crystal & space group & system & experiment & method & remark & result \\
\hline
Ta2Nb2CN3 & I4/mmm & 10 GPa & - & optB88-vdW & - & computed band gap 0.00 eV \\
Al2O3 & R3m & under uniaxial strain of -1.2% in the [0001] direction & - & PBEsol & - & electron effective mass 0.37 m_e \\
InGaAsSb & Pmm2 & (001)-plane biaxial strain: +3% & - & PBEsol & - & longest distance from As to its first shell of neighbours 2.671 Å; strain normal to the (001) plane -3.165 % \\
trigonal Te & P3121 & +0.5% biaxial strain in the (10-10) plane & unstrained Te (P3221): volume 33.77 Å³/atom (diffraction) & PBEsol+D3 & - & volume 31.8 Å³/atom \\
WTeSe & - & sheet, +2.25% biaxial strain in its plane & - & HSE03 & - & computed smallest direct gap 1.505 eV \\
LiInBr2I2 & P2/m & (100)-plane biaxial strain: +2% & - & PBE+D4 & - & computed band gap 1.42 eV \\
WMoSSe3 & Pmn21 & (010)-plane biaxial strain: +0.5% & - & PBE+D3(BJ) & - & computed smallest direct gap 1.002 eV \\
WMoS3Te & P3m1 & under +0.75% shear between [1-100] and [0001] & - & PBE+D3(BJ) & - & computed band gap 0.50 eV \\
MnRuIrSn7 & Fmm2 & - & - & PBE & - & formation energy -0.11 eV/atom \\
NaBiNb2O6 & P4mm & - & - & PBE & - & formation energy -2.09 eV/atom \\
h-MgO & - & - & MgO (Fm-3m): band gap 7.7 eV (direct, optical) & GW (G₀W₀@PBE) & - & computed smallest direct gap 5.642 eV \\
GeSnS3Se & P3m1 & -1.5% biaxial strain in the (0001) plane & - & r²SCAN+D3(BJ) & - & volume 21.6 Å³/atom \\
BaPbRu2O6 & P4/mmm & - & - & PBE & - & volume 13.0 Å³/atom \\
Zn5S2Se2Te & R3m & +1.6% biaxial strain in the (10-10) plane & - & PBE & - & lattice constant c 50.38 Å; density 4.721 g/cm³; mean distance to the nearest neighbour 2.439 Å; shortest distance from S to its first shell of neighbours 2.363 Å; longest distance from S to its first shell of neighbours 2.457 Å; strain normal to the (10-10) plane -1.177 % \\
Ir2NiSi6 & P-3m1 & - & - & PET-OMat-S (machine-learned potential) & - & elastic constant C44 39.03 GPa \\
Mo2NbN3 & P-6 & under uniaxial strain of +0.75% in the [0001] direction & - & r2SCAN & - & lattice constant a 5.135 Å; lattice constant c 2.912 Å; density 8.162 g/cm³; mean distance to the nearest neighbour 2.036 Å; shortest distance from N to its first shell of neighbours 1.973 Å; longest distance from N to its first shell of neighbours 2.167 Å \\
Mg2CdZnO4 & Pmm2 & - & - & PBEsol & - & computed band gap 1.28 eV \\
BaPbZr2O6 & Pmm2 & -0.8% uniaxial strain along [001] & - & PBE & - & volume 15.2 Å³/atom \\
bcc Au & - & - & - & PET-MAD-S 1.6 (machine-learned potential) & - & energy relative to the fcc structure 33.26 meV/atom \\
In4Ga3As7 & R3m & (0001)-plane biaxial strain: -2% & - & PBEsol & - & volume 25.1 Å³/atom \\
Al2AsP & R3m & biaxially strained by +1.5% in the (11-20) plane, cell otherwise fixed & - & PBE & - & energy relative to the unstrained cell 5.482 meV/atom; mean in-plane stress, positive in tension 2.555 GPa \\
Ca2CdGeO5 & Pmm2 & under +3% shear between [100] and [001] & - & PBE & - & energy relative to the unstrained cell 0.414 meV/atom; shear stress 0.224 GPa \\
YLaSi2O7 & C2 & - & - & SevenNet-0 (machine-learned potential) & - & shear modulus (Hill average) 45.81 GPa; Young's modulus (Hill average) 122.2 GPa; Poisson's ratio (Hill average) 0.334; longitudinal speed of sound in a polycrystal 6.583 km/s; transverse speed of sound in a polycrystal 3.289 km/s; elastic Debye temperature 454.6 K \\
GaAl2Sb3 & I-4m2 & - & - & PBEsol & - & density 4.649 g/cm³; mean distance to the nearest neighbour 2.662 Å; lattice constant a 4.356 Å; lattice constant c 18.41 Å; mean distance from the Sb site to its 4 nearest neighbours 2.664 Å \\
InGaNAs & R3m & - & - & MACE-MPA-0 (machine-learned potential) & - & volume 19.5 Å³/atom \\
Nb2MoRu3Si3 & Amm2 & - & - & r2SCAN & - & density of states within about 0.2 eV of the Fermi level 0.652 states/eV per atom \\
Fe5Si3 & P63/mcm & +2% biaxial strain in the (0001) plane, other dimensions held & unstrained Fe5Si3 (D8_8 (Mn5Si3 type), P63/mcm): saturation moment per atom 0.606 μB (0 K) & RPBE & - & magnetic moment 1.08 μB/atom \\
NaNSe2 & Imm2 & - & - & WC & doubtful: it includes the strain energy of another functional's geometry & formation energy 0.23 eV/atom \\
B4N3P & Cm & (001)-plane biaxial strain: -1.5% & - & PBEsol & - & static dielectric constant 9.0 \\
Mn2Fe5 & R-3m & under uniaxial strain of +1.5% in the [0001] direction & - & PBE & doubtful & volume 10.5 Å³/atom \\
SnSi5Ge6 & C2 & -2% biaxial strain in the (010) plane & - & PBE & - & volume 22.7 Å³/atom \\
VSeTe & P-6m2 & - & - & PBE+D3(BJ) & - & magnetic moment 0.27 μB/atom \\